{"formula": "MoCo3", "sg": "P-6m2", "xc": "rVV10", "volume [Å³/atom]": 12.4, "measured": "MoCo3 (P63/mmc): volume = 11.69 Å³/atom (diffraction)"}
{"formula": "Fe6IrAl", "sg": "R-3m", "xc": "r2SCAN meta-GGA", "volume [Å³/atom]": 12.5}